Simulation summary

Within optB88-vdW, rock-salt TiN (Fm-3m) (remark: without LO-TO splitting) is found to have a highest optical phonon frequency at Γ of 505 cm⁻¹.
Within r2SCAN meta-GGA, S$_6$Sn$_2$Ta (P$\bar{3}$m1, no. 164) is found to have an electronic density of states near the Fermi level (within about 0.2 eV) of 0.222 states/eV per atom.
NbP$_4$Ta$_3$ (Pm, no. 6) (-1.2% uniaxial strain along [100]) was studied in DFT (PBE), where its V/N equals 16.2 Å3/atom.
Cd2SbBr (P3m1) was studied in SevenNet-0 (machine-learned potential), where its V/N equals 36.2 Å3/atom.
SSe$_7$Ti$_3$W (P3m1, no. 156) (on the lattice of WMo3SSe7) was studied in LDA+SOC, where its computed band gap equals 0.00 eV.
Within DFT-LDA, In4AlP2Sb3 (Imm2) (+1% biaxial strain in the (001) plane, other dimensions held) is found to have a strain energy of 2.200 meV atom⁻¹ and an avg. in-plane stress (+ = tension) of 1.183 GPa.
Cu$_3$Ni (Pm$\bar{3}$m, no. 221) was studied in DFT (PBEsol), where its V/N equals 11.0 Å3/atom.
Within PET-OMat-S (machine-learned potential), Ni$_3$Pd (P$\bar{6}$m2, no. 187) is found to have a compression modulus of 189 GPa.
Within PBE+U, LaMnNaO$_4$ (P4/nmm, no. 129) is found to have a formation energy from the elements of -2.58 eV/atom.
Within DFT (PBEsol), CGe$_4$Si$_5$ (R3m, no. 160) (+3% biaxial strain in the (0001) plane) is found to have an electronic density of states near the Fermi level (within about 0.2 eV) of 0.080 states/eV per atom, a strain energy of 19.52 meV atom⁻¹ and an avg. in-plane stress (+ = tension) of 5.296 GPa.
Within DFT-LDA, Al$_2$CuO$_4$ spinel is found to have a net magnetization of 0.14 μB per atom.
In the lab, Ge (Fd-3m) shows a volume of 22.64 Å³/atom (298 K, diffraction). diamond-cubic Ge was studied in DFT (PBEsol), where its V/N equals 23.0 Å3/atom.
BiSb (R3m) was studied in PBE+D3+SOC, where its V/N equals 33.7 Å3/atom.
Co$_3$GeNiSi$_3$ (R3, no. 146) (-2% biaxial strain in the (0001) plane) was studied in DFT (PBEsol), where its out-of-plane strain normal to (0001) equals 1.719 %.
Within DFT (PBEsol), InN$_2$Sc (C2/m, no. 12) (+2.25% shear strain between [100] and [010]) is found to have a mean nearest-neighbour distance of 2.239 Å, a shortest Sc nearest-neighbour distance of 2.207 Å and a maximum first-shell bond length around scandium of 2.316 Å.
Li$_2$NbO$_6$P (R3, no. 146) (on the lattice of Li2NbAsO6) was studied in HSE06@PBE, where its computed E$_g$^dir equals 4.770 eV.
Within DFT (PBE), HfO$_7$SiY$_2$ (Cm, no. 8) (+1% uniaxial strain along [001]) is found to have a computed E$_g$^dir of 5.056 eV.
Within GW (G0W0 from PBE), CsCl-type CsF (Pm-3m) is found to have a computed E$_g$^dir of 8.846 eV.
As$_6$BGa$_5$ (P3m1, no. 156) (-3% biaxial strain in the (10-10) plane) was studied in DFT (PBEsol) (remark: doubtful), where its strain energy equals 19.69 meV atom⁻¹.
Al$_2$GaN$_3$ (Cm, no. 8) (-1.2% uniaxial strain along [100]) was studied in GLLB-SC, where its harmonic mean of the directional hole effective masses equals 0.676 m_0.
Within bond-order (force field), Cd3Se2Te (P3m1) (+3% biaxial strain in the (0001) plane, other dimensions held) (remark: without LO-TO splitting) is found to have a highest optical phonon frequency at Γ of 203 cm⁻¹.
AsHo (Fm$\bar{3}$m, no. 225) (-1.5% biaxial strain in the (110) plane) was studied in revTPSS (remark: not the ground state), where its net magnetization equals 1.98 μB per atom.
Y5Ni2Bi (I4/mcm) (+2.4% biaxial strain in the (001) plane, other dimensions held) was studied in DFT (PBEsol), where its mean nearest-neighbour distance equals 2.934 Å, its shortest Ni nearest-neighbour distance equals 2.846 Å and its maximum first-shell bond length around nickel equals 3.055 Å.
Al$_2$C$_2$Mo$_3$Ti (P3m1, no. 156) was studied in DFT (PBE), where its computed band gap equals 0.00 eV.
Experimentally, Cu (Fm-3m) has a C44 of 75 GPa (single crystal, 300 K). Within DFT (PBE), Cu (Fm-3m) is found to have an elastic constant C$_{44}$ of 81.33 GPa.
Within GFN1-xTB (tight binding), Ga5P3As2 (R3m) (+0.5% uniaxial strain along [0001]) is found to have a V/N of 23.1 Å3/atom.
Hf$_2$O$_6$Zr (I4/mmm, no. 139) (at 12 GPa) was studied in DFT (PBEsol), where its computed E$_g$^dir equals 3.736 eV.
Within PBE+D3(BJ), Ga$_3$Se$_2$Te (Cm, no. 8) is found to have a CBM effective mass of 0.10 m_0.
NbO$_8$Ti$_2$Zr (C222, no. 21) (+2.4% biaxial strain in the (010) plane, other dimensions held) was studied in DFT (PBE), where its computed band gap equals 0.00 eV.
KLaHfZrO6 (I-4) was studied in r2SCAN meta-GGA, where its crystal density equals 6.589 g/cm³, its mean nearest-neighbour distance equals 2.184 Å, its a equals 5.725 Å, its c-axis lattice parameter equals 8.362 Å and its mean distance d$_{avg}$ of the 8 nearest atoms from the K site equals 2.812 Å.
Experimentally, unstrained Cl2Ni (R-3m) has an ordered moment of 2.11 μB (for Ni). CdCl2-type Cl$_2$Ni (-1% biaxial strain in the (0001) plane) was studied in LDA (VWN), where its highest spin moment of any atom equals 1.410 μ_B.
ScBi2AlO6 (P-6m2) was studied in HSEsol, where its computed E$_g$^dir equals 2.649 eV.